compound	symmetry	theory	calculated minimum direct band gap [eV]	observed
tetragonal TlSe	-	HSE06	1.23	smallest direct gap 0.99 eV (in the basal plane, polarised optical measurement)
orthorhombic HgAgOI	No. 24	r2SCAN+D4	0.86	-